Calculated properties

Compound & Symmetry & System & Functional & Remark & Calculated band-gap energy [eV] & measured \\
\hline
ilmenite-type cadmium metastannate & - & - & LDA & - & 1.06 & band gap 3.07 eV (ilmenite) \\
YAlO3 & R-3c & - & PBE & - & 5.11 & - \\
Mo$_3$TaSeTe$_7$ & - & free-standing 2D crystal & rev-vdW-DF2 & - & 0.00 & - \\
Ti$_2$Si$_4$C$_5$ & R-3m & - & optB88-vdW & - & 0.00 & - \\
SiGe$_7$ & P-43m & - & HSE06 & - & 0.74 & - \\
L10 PtNi & - & - & SCAN & - & 0.00 & Pt0.5Ni0.5 (alloy, disordered fcc, Fm-3m): band gap 0 eV (a metal, no gap) \\
Mg$_5$Co$_9$P$_7$ (magnesium cobalt phosphide) & P-6 & under uniaxial strain of +2% in the [0001] direction, other dimensions fixed & PBE & - & 0.00 & - \\
Cs$_3$BrI$_2$ & P4/mmm & - & HSE06@PBE & - & 4.87 & - \\
Hf$_2$VN$_3$ (hafnium vanadium nitride) & P-3m1 & - & PBE & - & 0.00 & - \\
LiBiCr4O8 & I-4m2 & +2.4% uniaxial strain along [100] & PBEsol & - & 0.93 & - \\
MnSnSe$_3$ (manganese tin selenide) & R3 & FM state & HSE06 & - & 0.00 & - \\
Sr$_3$HfTi$_2$O$_9$ (strontium hafnium titanium oxide) & P4/mmm & - & HSEsol & - & 3.21 & - \\
Sn$_2$TiS$_3$Se$_3$ & P3m1 & under biaxial strain of -2.4% in the (0001) plane & r2SCAN+D3(BJ) & - & 0.00 & - \\
InGaNBi & P3m1 & - & PBE & - & 0.00 & - \\
MgRh$_6$P$_4$ (magnesium rhodium phosphide) & P-6m2 & under biaxial strain of +1% in the (0001) plane & r2SCAN & - & 0.00 & - \\
MgTe (magnesium telluride) & P6$_3$mc & - & r2SCAN+D3(BJ) & - & 3.18 & MgTe (F-43m): band gap 3.6 eV \\
Al$_5$InN$_5$As & P3m1 & - & rVV10 & - & 0.00 & - \\
SnSiO$_4$ & Cmmm & [100]–[001] shear strain: +3.6% & HSE06@PBE & - & 3.65 & - \\
MoWS4 & P-6m2 & -1% biaxial strain in the (0001) plane & GW (G0W0@PBE) & - & 1.32 & unstrained MoWS4 (alloy, P63/mmc): band gap 1.4 eV (photoluminescence at ambient conditions) \\
TaHfSi$_3$Ge & Cm & - & LDA & - & 0.00 & - \\
BaSrZr2O6 & P4/mmm & +4.5% shear strain between [100] and [001] & LDA & - & 2.98 & - \\
TiPdSi$_2$ (titanium palladium silicide) & Pmn2$_1$ & -0.5% strain applied along the [001] axis & PBE & - & 0.00 & - \\
InGaAlSb$_3$ (indium gallium aluminum antimonide) & P3m1 & - & PBE0 & - & 0.00 & - \\
Zn$_3$MgS$_2$Se$_2$ & P3m1 & at 8 GPa & HSE06@PBE & - & 3.31 & - \\
zinc-blende SiGe & - & - & HSEsol & - & 1.05 & Si0.5Ge0.5 (alloy, amorphous): optical gap 1.45 eV (film, hydrogenated a-Si,Ge:H, about 50 at.% Ge, glow discharge, Tauc plot) \\
In2Al2S3Se & Pm & -0.75% biaxial strain in the (010) plane & HSE06@PBE & - & 2.07 & - \\
PbBr2 & Cmce & +0.5% biaxial strain in the (001) plane & HSE06 & - & 3.20 & unstrained PbBr2 (Pnma): optical gap 3.93 eV (8 K, two-photon excitation spectroscopy) \\
intermetallic NiIn$_3$ & Pm-3m & - & LDA & - & 0.00 & - \\
ZnSiS3 & Cc & -1.5% uniaxial strain along [001] & PBE & - & 2.52 & - \\
InAlGa2As2Bi2 & Pm, no. 6 & - & HSE06 & doubtful: the step to a band edge, which was taken from another method's bands, may not hold here & 0.00 & - \\
Mg$_5$S$_3$Se$_2$ & R3m & - & HSEsol & - & 3.63 & - \\
YScIn$_2$N$_4$ (yttrium scandium indium nitride) & P2/m & under uniaxial strain of +1% in the [100] direction, other dimensions fixed & revTPSS & - & 1.74 & - \\